Q: What does PBE give for LiCaAlF6 (LiCAF) (remark: without LO-TO splitting)?
A: The top zone-centre optical mode is 675 cm⁻¹.

Q: What does PBEsol give for RhPd (space group P4/mmm, No. 123) (-3.6% [110] uniaxial strain, lateral dimensions fixed) (remark: without LO-TO splitting)?
A: The top zone-centre optical mode is 254 cm⁻¹.

Q: What does PBEsol give for Ba2PbWO6 (space group I4/m, No. 87) (remark: without LO-TO splitting)?
A: The top zone-centre optical mode is 785 cm⁻¹.

Q: What does SevenNet-0 (machine-learned potential) give for Cd3Zn4O7 (space group Imm2) (remark: without LO-TO splitting)?
A: The top zone-centre optical mode is 499 cm⁻¹.

Q: What does AM05 give for B1 YSb (remark: without LO-TO splitting)?
A: The top zone-centre optical mode is 169 cm⁻¹.

Q: What does MACE-MPA-0 (machine-learned potential) give for Ga2AsBi (space group P3m1) (remark: without LO-TO splitting)?
A: The top zone-centre optical mode is 215 cm⁻¹.

Q: What does MACE-MPA-0 (machine-learned potential) give for TaMo (space group Cmmm, No. 65) (lattice fixed to that of WMo) (remark: without LO-TO splitting)?
A: The top zone-centre optical mode is 258 cm⁻¹.

Task: estimate the SevenNet-l3i5 (machine-learned potential) result for MgCdZnO3 (space group Cm, No. 8) (under +1.5% shear between [010] and [001]) (remark: without LO-TO splitting).
Answer: top zone-centre optical mode 524 cm⁻¹

Q: What does PBE give for LaLuO3 (space group P3m1, No. 156) (biaxial ε∥ = -2.4%, (0001) plane) (remark: without LO-TO splitting)?
A: The top zone-centre optical mode is 508 cm⁻¹.

Q: What does PET-OMAD-S+D3(BJ) (machine-learned potential) give for ScInN2 (space group P3m1) (remark: without LO-TO splitting)?
A: The top zone-centre optical mode is 581 cm⁻¹.

Q: What does PBEsol give for alpha-quartz GeO2 (space group P3221) (remark: without LO-TO splitting)?
A: The top zone-centre optical mode is 902 cm⁻¹.
When it is measured, the highest zone-centre phonon is 960 cm⁻¹ (Raman).

Task: estimate the PET-OMat-S (machine-learned potential) result for Ru5Co3Al8 (space group Pmmm, No. 47) (remark: without LO-TO splitting).
Answer: top zone-centre optical mode 365 cm⁻¹

Q: What does PBE give for wurtzite ZnTe (space group P63mc, No. 186) (remark: without LO-TO splitting)?
A: The top zone-centre optical mode is 171 cm⁻¹.
Experiment gives ZnTe (zinc blende, F-43m) a highest zone-centre phonon of 177 cm⁻¹ (single crystal, 300 K, off-resonance Raman).

Task: estimate the PBEsol result for ordered Sn0.25Ge0.75O2 (space group P2, No. 3) (-2% uniaxial deformation along [001]) (remark: without LO-TO splitting).
Answer: top zone-centre optical mode 774 cm⁻¹

Q: What does PBE give for Pb2ZrHfO6 (space group P4mm, No. 99) (remark: without LO-TO splitting)?
A: The top zone-centre optical mode is 719 cm⁻¹.

Task: estimate the r²SCAN result for a two-dimensional crystal of H2ZnO2 (isotropic in-plane strain of +2%) (remark: without LO-TO splitting).
Answer: top zone-centre optical mode 3858 cm⁻¹

Q: What does PET-MAD-S 1.6 (machine-learned potential) give for YInN2 (space group R-3m, No. 166) (remark: without LO-TO splitting)?
A: The top zone-centre optical mode is 572 cm⁻¹.

Task: estimate the SevenNet-l3i5 (machine-learned potential) result for ZrNbN2 (space group P-6m2, No. 187) (biaxial ε∥ = +1.5%, (0001) plane) (remark: without LO-TO splitting).
Answer: top zone-centre optical mode 687 cm⁻¹

Task: estimate the PBEsol result for ordered Si0.5Ge2.5N4 (space group Pm, No. 6) (+1.5% [001] uniaxial strain, lateral dimensions fixed) (remark: without LO-TO splitting).
Answer: top zone-centre optical mode 916 cm⁻¹

Task: estimate the PBE+D4 result for a two-dimensional crystal of GaSe (isotropic in-plane strain of +1.6%) (remark: without LO-TO splitting).
Answer: top zone-centre optical mode 301 cm⁻¹

Q: What does AM05 give for Cu3Au-type TiPt3 (biaxial ε∥ = +2.4%, (001) plane) (remark: doubtful: the differences between the cells may be largely numerical noise or rounding; without LO-TO splitting)?
A: The top zone-centre optical mode is 190 cm⁻¹.

Q: What does PBE give for YPtSb (space group F-43m, No. 216) (biaxially strained by +2% in the (001) plane, cell otherwise fixed) (remark: without LO-TO splitting)?
A: The top zone-centre optical mode is 168 cm⁻¹.

Q: What does MACE-MPA-0 (machine-learned potential) give for Ga3AlN2P2 (space group Cmm2) (+1.2% biaxial strain in the (001) plane) (remark: without LO-TO splitting)?
A: The top zone-centre optical mode is 439 cm⁻¹.

Q: What does PBE give for C15 NaPt2 (remark: without LO-TO splitting)?
A: The top zone-centre optical mode is 232 cm⁻¹.

Q: What does LAK give for zinc blende CdS (space group F-43m, No. 216) (remark: without LO-TO splitting)?
A: The top zone-centre optical mode is 229 cm⁻¹.
Experiment gives CdS (F-43m) a highest zone-centre phonon of 246 cm⁻¹ (film, 4.1 nm, 100 K, in situ resonant Raman).

Task: estimate the MACE-MPA-0 (machine-learned potential) result for IrCo4 (space group I4/mmm, No. 139) (remark: without LO-TO splitting).
Answer: top zone-centre optical mode 219 cm⁻¹

Task: estimate the LDA result for Co2RuSi (space group Fm-3m, No. 225) (remark: without LO-TO splitting).
Answer: top zone-centre optical mode 268 cm⁻¹

Q: What does PET-OMat-S (machine-learned potential) give for Ti2HfCN2 (space group P3m1, No. 156) (remark: without LO-TO splitting)?
A: The top zone-centre optical mode is 627 cm⁻¹.

Q: What does r²SCAN give for C15 YAl2 (P = 2 GPa) (remark: without LO-TO splitting)?
A: The top zone-centre optical mode is 407 cm⁻¹.

Q: What does PBEsol give for Ge5Si9 (space group R3m) (remark: without LO-TO splitting)?
A: The top zone-centre optical mode is 488 cm⁻¹.

Q: What does MACE-MPA-0 (machine-learned potential) give for a two-dimensional crystal of GaSbSeTe2 (remark: without LO-TO splitting)?
A: The top zone-centre optical mode is 233 cm⁻¹.

Task: estimate the MACE-MPA-0 (machine-learned potential) result for VRuSi (space group F-43m, No. 216) (lattice fixed to that of VNiSi) (remark: without LO-TO splitting).
Answer: top zone-centre optical mode 377 cm⁻¹